Calculated properties

When tristrontium magnesium disilicate (C2/c, no. 15) is calculated with HSE, the computed lowest direct bandgap is 6.58 eV. Experimentally, Sr3MgSi2O8 (monoclinic P21/a, P21/c) has a band gap of 5.96 eV (powder, diffuse reflectance spectroscopy). When Cs2TeO2F4 (C2/m) is calculated with HSE, the computed lowest direct bandgap is 5.21 eV. When CaP3 (C2/m) is calculated with HSE, the computed lowest direct bandgap is 0.86 eV, the crystallographic density Dx is 2.72 g/cm³ and the energy relative to competing phases is 16 meV/atom. When rhombohedral samarium oxyfluoride is calculated with HSE (remark: 4f levels left out), the computed lowest direct bandgap is 6.24 eV. When CdMgGe2P4 (I-4, no. 82) is calculated with HSE, the computed lowest direct bandgap is 2.19 eV, the crystallographic density Dx is 3.79 g/cm³ and the energy relative to competing phases is -1 meV/atom. When Hg2Nb2O7 (Fd-3m) is calculated with HSE, the computed lowest direct bandgap is 2.65 eV, the computed Eg^SOC is 1.99 eV, the crystallographic density Dx is 8.13 g/cm³ and the energy relative to competing phases is 4 meV/atom. Measurements on it find a band gap of 1.8 eV (n-type electrode). We ran HSE on Ga2TeSe2 (Cc, no. 9) and found that its computed lowest direct bandgap is 1.33 eV and its computed Eg^SOC is 1.27 eV. When CdCa2N2 (I4/mmm, no. 139) is calculated with r2SCANh, the computed lowest direct bandgap is 1.70 eV, the computed Eg^SOC is 0.87 eV, the crystallographic density Dx is 4.29 g/cm³ and the energy relative to competing phases is 14 meV/atom. When lead pyrophosphate (P-1, no. 2) is calculated with HSE, the computed lowest direct bandgap is 5.04 eV, the crystallographic density Dx is 6.08 g/cm³ and the energy relative to competing phases is -14 meV/atom. Experimentally, Pb2P2O7 (P-1) has a density of 6.52 g/cm³. When beta-NaFeO2-type zinc germanium nitride is calculated with r²SCAN, the computed lowest direct bandgap is 2.30 eV. Measurements on it find a band gap of 3.3 eV (approximate value). When SrAs2O6 (P-31m) is calculated with HSE, the computed lowest direct bandgap is 5.87 eV. When barium tritelluride (P-42_1m, no. 113) is calculated with HSE, the computed lowest direct bandgap is 1.59 eV, the computed Eg^SOC is 1.40 eV, the crystallographic density Dx is 6.06 g/cm³ and the energy relative to competing phases is 10 meV/atom.